First-principles data

GaTaO₄ (gallium tantalate) [C2/m], (110) slab, 7.2-Å-thick slab by HSE12s -> calculated energy gap 5.6 eV [expt.: bulk GaTaO4 (P2/c): band gap 4.61 eV (powder, diffuse reflectance)]
Y6BiSe5 [C2/m], (010) surface, 18.4 Å film by HISS -> calculated energy gap 0.0 eV
BeCdZnTe₃ [P3m1], (11-20) slab, 6.4-Å-thick slab by HSE12 -> calculated energy gap 2.6 eV
Ni3Ag5Au4In4 [P-43m] by HSE06 -> calculated energy gap 0.0 eV
BaMgS₂, thin (001)-oriented layer, ca. 9 Å thick, in the ordered crystal's own setting, outermost Ba sites occupied by Pb by HISS -> calculated energy gap 2.4 eV
LaOH [F-43m], (110) slab, 11.9-Å-thick slab by HSE06 -> calculated energy gap 4.2 eV
Pt4Pd5Zn4, (110) film, about 14 Å thick (on the ordered crystal's own axes), with Ir for the outermost Pt by HISS -> calculated energy gap 0.0 eV
Ta₂Te₃ [C2/m] by HISS -> calculated energy gap 0.0 eV
KAuC2 [P4/mmm], (110) surface, 9.0 Å film by TPSS -> calculated energy gap 2.1 eV
Ni8SnAs2 [P-1] by vdW-DF3-opt1 -> calculated energy gap 0.0 eV
Hf₂Ge [I4/mcm], (101) slab, 6.1-Å-thick slab by HSE06 -> calculated energy gap 0.0 eV [expt.: bulk Hf2Ge (I4/mcm): band gap 0 eV (metallic, no gap)]
SrB2C2 [P4/mbm], (100) surface, 13.5 Å film by HSE06 -> calculated energy gap 0.5 eV
Zr2Al3, (110) film, about 9 Å thick ({210} on the underlying cubic axes) by LDA -> calculated energy gap 0.0 eV
Co₅Cu [P-6m2], (11-20) slab, 6.2-Å-thick slab by HSE06 -> calculated energy gap 0.0 eV
Sn3Ge4C [P3m1], (11-20) surface, 6.1 Å film by PBEsol -> calculated energy gap 0.0 eV
TiMoC [I4₁md], (110) slab, 7.5-Å-thick slab by HSE06 -> calculated energy gap 0.0 eV
Bi₂O₂BrI [P4mm], ultrathin sheet, 2 monolayers by HSE06+D3(BJ) -> calculated energy gap 2.3 eV [expt.: bulk Bi2O2BrI (alloy, P4/nmm): band gap 1.86 eV (optical absorption edge)]
KAg2SbSe4 [I-42m], (100) surface, 14.0 Å film by HSE06 (remark: doubtful: the cells may differ in a second way, such as a distortion that only some of them made, so their differences needn't come from the stated change) -> calculated energy gap 1.5 eV
Sc8Pd4AgHgIn2 [P2/m] by HSE06 -> calculated energy gap 0.0 eV
Nb2C [P-3m1], (11-20) surface, 4.7 Å film by PBEsol -> calculated energy gap 0.0 eV [expt.: bulk NbC0.5 (alloy, orthorhombic): band gap 0 eV (a metal, no gap)]
MnCo₄Ni₄ [I4/mmm] by r²SCAN -> calculated energy gap 0.0 eV
Pd₁₃Sn₂ [P-1], (010) slab, 11.9-Å-thick slab by HSE06 -> calculated energy gap 0.0 eV
LaH₂I [P-3m1] by LDA -> calculated energy gap 1.9 eV
Nb₈In [I4/mmm], (100) slab, 19.7-Å-thick slab by PBEsol -> calculated energy gap 0.0 eV
monazite-type lead selenate, (001) slab, 10.5-Å-thick slab by HSE06 -> calculated energy gap 5.1 eV [expt.: bulk PbSeO4 (P21/c): band gap 4.3 eV (powder, diffuse reflectance)]
WMo4S5Se5 [Cm] by optB88-vdW -> calculated energy gap 0.9 eV
Mg₂Ir₃Sb, thin (10-10)-oriented layer, ca. 8 Å thick, in the ordered crystal's own setting, outermost Mg sites occupied by Zn by HSEsol -> calculated energy gap 0.0 eV
TiTaW [P3m1], (11-20) slab, 9.0-Å-thick slab by r2SCAN+D3(BJ) -> calculated energy gap 0.0 eV
BaSnS₃ [P4mm] by r²SCAN -> calculated energy gap 0.0 eV
AgCu₂GaS₄ [Pmn2₁], (010) slab, 12.7-Å-thick slab by HSE06 -> calculated energy gap 0.0 eV
HfTaB₄ [P6/mmm], (11-20) slab, 6.2-Å-thick slab by HSE06 -> calculated energy gap 0.0 eV
CrIr₂Zn [P4/mmm], (110) slab, 5.8-Å-thick slab by vdW-DF-cx (remark: doubtful) -> calculated energy gap 0.0 eV